DFT results

Formula; Space group; Case; Theory; Result; observed
Pt8Zn; I4/mmm, No. 139; (411) face; r²SCAN; surface energy per unit area 1.83 J/m2; -
C6Hf5Nb; P3_112, No. 151; -; r²SCAN; bulk modulus B0 258 GPa; -
V4CoNi3Cu4; P2/m; (001) surface, slab: large; RPBE; "energy of hydrogen adsorption with the revised Perdew–Burke–Ernzerhof (RPBE) functional -0.14 eV; energy of sulfur adsorption with the revised Perdew–Burke–Ernzerhof (RPBE) functional -0.89 eV; ΔE_H* − ΔE_S* (RPBE) 0.75 eV"; -
LaPd5Al2; I4/mmm; -; r²SCAN; bulk modulus B0 131 GPa; -
sodium aluminate; Cc, No. 9; -; r²SCAN; "self-trapped hole (STH) binding energy 1.13 eV; depth of the in-gap state of the self-trapped hole 2.38 eV"; -
Sn4TeS3; R3; -; HSE06; calculated E_gap 0.98 eV; -
NbS6Ta3; P6_322, No. 182; -; r²SCAN+rVV10; "mass per unit volume 7.56 g/cc; E_compound − E_competing phases -24 meV/atom; E_coh per atom 6.33 eV/atom"; -
O40PaTa8V7; Cm, No. 8; -; r²SCANh; mean atomic volume 16.2 Å³/atom; -
Be6Mg2Se5Te3; P1, No. 1; -; HSE06; calculated minimum direct band gap 3.01 eV; -
HfNi; Pnma, No. 62; -; r²SCAN; average energy of a set of vacancies 2.13 eV; -
AsCsHfS; P2_1/m, No. 11; -; r²SCAN; "mass per unit volume 6.38 g/cc; E_compound − E_competing phases 72 meV/atom; E_coh per atom 4.52 eV/atom"; -
Cu2SiTe4Zn; Pc, No. 7; -; HSE06; calculated E_gap 1.34 eV; Cu2SiTe4Zn (tetragonal, I-42m): band gap 1.47 eV
La3Si4; Immm, No. 71; -; r²SCAN; "mass per unit volume 5.23 g/cc; E_compound − E_competing phases -6 meV/atom; E_coh per atom 5.13 eV/atom; DOS at the Fermi level 0.53 per eV per atom"; -
MgCrO4; Cmcm; -; r²SCAN+U; "shear modulus 48 GPa; Young's modulus E 118 GPa"; -
O4SeZn2; P2_13, No. 198; -; HSE06; calculated minimum direct band gap 4.94 eV; -
Na5TlC12(BH4)2; P-3m1; -; r²SCAN; "shear modulus 45 GPa; Young's modulus E 111 GPa"; -
columbite-type nickel metavanadate; Pbcn, No. 60; -; r²SCAN+U+rVV10; mean atomic volume 9.7 Å³/atom; NiV2O6 (P-1): volume 10.88 Å³/atom (diffraction)
MnO24W7; P-1, No. 2; -; r²SCAN+U; ΔEf -2.00 eV/atom; -
N6Pt19Ti13; Pm-3m, No. 221; (210) face; PBEsol; surface energy per unit area 2.23 J/m2; -
antiperovskite Ca3NP; Pnma, No. 62; -; HSE06; calculated minimum direct band gap 2.09 eV; -
LiNi15Si6Te6; P-31m; -; r²SCAN; "mass per unit volume 7.00 g/cc; E_compound − E_competing phases 53 meV/atom; E_coh per atom 4.46 eV/atom; DOS at the Fermi level 0.48 per eV per atom"; -
AsO5Ta; Pnma, No. 62; -; r²SCAN; mean atomic volume 15.4 Å³/atom; -
Lu2O7Sc3; C2/m, No. 12; -; PBEsol; "mass per unit volume 7.28 g/cc; E_compound − E_competing phases 15 meV/atom; DOS at the Fermi level 0.10 per eV per atom"; -
HfNi5Pt5ZnAl8; I-4; -; r²SCAN; "mass per unit volume 10.57 g/cc; E_compound − E_competing phases 76 meV/atom; E_coh per atom 5.21 eV/atom; DOS at the Fermi level 0.39 per eV per atom"; -
Al3C3La; R3m, No. 160; -; r²SCAN; bulk modulus B0 144 GPa; -
GaPt; Pnma, No. 62; (011) face; r²SCAN; surface energy per unit area 1.08 J/m2; -
Ni6RuZn; I41/amd; -; r²SCAN; magnetization M 0.63 μ_B/atom; -
B2BaO6Sn; R-3, No. 148; -; r²SCAN; "EST (electron) 0.67 eV; electron polaron level depth (E_CBM − ε_pol) 2.50 eV; small electron polaron binding energy on a metal or metalloid site 0.67 eV"; -
BaBi2O4; C2/m; -; r²SCAN+U; calculated minimum direct band gap 2.72 eV; -
B3Re4V; I4/mcm, No. 140; -; PBEsol; "shear modulus 126 GPa; Young's modulus E 338 GPa"; -
Al2NaNi; Cmcm, No. 63; -; r²SCAN; "mass per unit volume 2.96 g/cc; E_coh per atom 3.41 eV/atom; DOS at the Fermi level 0.296 per eV per atom"; -
GeIr; Pnma, No. 62; -; r²SCAN; mean atomic volume 15.6 Å³/atom; volume 15.37 Å³/atom (diffraction)